First-principles data

At the DFT (LDA) level, vacancy-ordered double perovskite Cs2PtI6 (+1.5% (111) biaxial strain, out-of-plane dimension fixed) shows a calculated band gap of 0.48 eV. When unstrained Cs2PtI6 (Fm-3m) is measured, the band gap is 1.3 eV (powder, experimental gap). According to hybrid DFT (HSE06), A-type Gd2O3 (remark: doubtful: the k-points may have missed a band edge, or a crossing of bands) has a calculated band gap of 5.53 eV. When Gd2O3 (cubic, Ia-3) is measured, the band gap is 5.4 eV. At the HSE12s level, Sn3Te4 [R-3m, rhombohedral] (in the unit cell of Pt3Te4) shows a calculated band gap of 0.00 eV. At the GW (G₀W₀@r2SCAN) level, CoSnF6 [R-3] shows a calculated band gap of 4.53 eV. According to DFT (PBEsol), MgAg2GeSe4 [I-42m] (remark: doubtful: the gap is so narrow that the bands may be crossed or inverted) has a calculated band gap of 0.08 eV. According to rSCAN, CuZn2GaTe4 [I-42m] has a calculated band gap of 1.11 eV. According to HSE06+D3, C7H7ClO4 [P-1, triclinic] (+4.5% (010) biaxial strain, out-of-plane dimension fixed) has a calculated band gap of 3.96 eV. At the DD-r2SCANH level, C10H2CuF12O4 [P-1, triclinic] (1 GPa) shows a calculated band gap of 5.81 eV.